First-principles data

MoSn$_2$ (P6$_2$22) (cell parameters taken from MoPb$_2$) was studied in LDA, where its bulk modulus equals 76 GPa.
Within PBEsol+D3, P (Cmce) is found to have a D(E) averaged from about 0.4 eV below to about 0.4 eV above E$_F$ of 0.125 states/eV per atom.
Pt$_4$SSe$_4$Te$_3$ (P3m1) (biaxial ε$_∥$ = -0.75%, (0001) plane) was studied in PBE (remark: doubtful: the average over energy may be far from the value at the Fermi level itself, and can even change the other way), where its D(E) averaged from about 0.4 eV below to about 0.4 eV above E$_F$ equals 0.324 states/eV per atom.
BaSiN$_2$ (P3m1) was studied in MACE-MPA-0+D3(BJ) (machine-learned potential), where its mean atomic volume equals 16.5 Å³/atom. Experiment gives BaSiN2 (Cmce) a volume of 15.09 Å³/atom (150 K, diffraction).
Within PBE, wurtzite SnC ((0001) biaxial strain, ε$_∥$ = +1.5%, ε$_⊥$ = 0) is found to have a m$_e$* of 0.07 m_0.
Within LDA, Ga2AlN3 (P3m1) (+2.25% shear strain between [1-100] and [0001]) is found to have a calculated energy gap of 2.25 eV. When Ga2AlN3 (alloy, P63mc) is measured, the band gap is 4.09 eV (film, photoluminescence peak).
Within PET-OMAD-S (machine-learned potential), HfWC2 (Fd-3m) is found to have a formation energy from the elements of -0.51 eV atom⁻¹.
ReNbTe$_4$ (P3m1) (under an applied pressure of 1.5 GPa) was studied in rev-vdW-DF2, where its magnetization M equals 0.11 μB/atom.
GaAlO$_3$ (R$\bar{3}$) (biaxial ε$_∥$ = +1.6%, (0001) plane) was studied in PET-MAD-S 1.6+D3(BJ) (machine-learned potential) (remark: without LO-TO splitting), where its maximum zone-center phonon frequency (no LO-TO splitting) equals 705 cm^-1.
Ba3SrTe4 (Pm-3m) (-2% uniaxial strain along [110]) was studied in LDA, where its m$_e$* equals 0.29 m_0.
V4ZnC3 (P63/mmc) was studied in PBE, where its D(E) averaged from about 0.4 eV below to about 0.4 eV above E$_F$ equals 0.534 states/eV per atom.
fluorite-type CoSi$_2$ ((110) biaxial strain, ε$_∥$ = +1.6%, ε$_⊥$ = 0) was studied in LDA, where its lowest ω$_{opt}$(Γ) (< 0 if imaginary) equals 318.7 cm^-1.
Within PBE, Ga$_2$TeSe (R3m) (biaxial ε$_∥$ = -1.5%, (0001) plane) is found to have a calculated energy gap of 0.49 eV. As measured, GaTe0.5Se0.5 (alloy, monoclinic, C2/m) has a band gap of 1.8 eV (nanostructure, photoluminescence).
δ′-LiAl$_3$ (Pm$\bar{3}$m) was studied in LDA, where its mean atomic volume equals 15.7 Å³/atom.
Within PBEsol, Zr$_2$TiTaSi$_8$ (P2) is found to have a mean atomic volume of 15.1 Å³/atom.
Within PBE, Ti4Nb2C3N3 (Pm) is found to have a calculated energy gap of 0.00 eV.